Compound, Symmetry, Case, Method, Calculated band gap by G0W0 [eV], observed
Ba4Na2O5, P-1, -, G₀W₀@r2SCAN, 4.76, -
Al4O9B2, Cmc21, -, G₀W₀@r2SCAN, 8.70, -
Sr2BaSi3N6, P21/c, -, G₀W₀@r2SCAN, 4.63, -
VScO4, P2/c, -, G₀W₀@r2SCAN, 3.42, "VScO4 (I41/amd): optical gap 3.49 eV (77 K, lowest band of the luminescence excitation spectrum)"
zinc-blende BP, F-43m, -, G₀W₀@r2SCAN, 2.14, band gap 2.1 eV
Ca3TeO6, P-31c, -, G₀W₀@r2SCAN, 6.09, -
CdZn7P16, C2, -, G₀W₀@r2SCAN, 2.08, -
TiPb2O4, P42/mbc, "atoms: as cut, against: water", G₀W₀@r2SCAN, 2.94, -